Simulation summary

At the r2SCAN level, tetragonal Co2N (101) in P4/mmm shows a vacuum work function of 5.32 eV.
According to r²SCAN+rVV10, orthorhombic ScTe5 (021) in Cmcm has a vacuum work function of 5.29 eV.
At the r²SCAN+rVV10 level, orthorhombic Tb6HgSe4 (130) in Cmcm shows a vacuum work function of 3.11 eV.
According to r2SCAN, cubic Fe2CoSn (110) in F-43m has a vacuum work function of 4.50 eV.
According to r2SCAN, orthorhombic BaMg10Al2 (100) in Fmmm has a vacuum work function of 3.61 eV.
At the r²SCAN+rVV10 level, orthorhombic MgSb2 (114) in Immm shows a vacuum work function of 4.36 eV.
According to r2SCAN, cubic HfZrZn2 (311) in Fm-3m has a vacuum work function of 3.63 eV.
According to PBEsol, rhombohedral La3Pd4 (10-10) in R-3 has a vacuum work function of 2.84 eV.
At the r2SCAN level, the (20-1) surface of CoIr2Te6 in C2/m shows a vacuum work function of 4.95 eV.
At the r2SCAN level, Heusler Fe2MnSi (110) shows a vacuum work function of 4.71 eV.
According to r2SCAN, the (001) surface of PtGe2 in Pnnm has a vacuum work function of 4.71 eV.
According to r²SCAN+rVV10, the (011) surface of La2AlGe2 in Immm has a vacuum work function of 3.95 eV.
At the r²SCAN+rVV10 level, orthorhombic LaGaTe2 (101) in Cmcm shows a vacuum work function of 3.29 eV.
At the r²SCAN+rVV10 level, MnP-type IrSi (011) in Pnma shows a vacuum work function of 4.86 eV. Measurements on IrSi (Pnma) find a work function of 5.08 eV (photoemission in UHV).
According to r2SCAN, hexagonal BaCuSb (10-12) in P63/mmc has a vacuum work function of 3.03 eV.
According to r2SCAN, the (010) surface of Hf2O in Pnnm has a vacuum work function of 3.92 eV.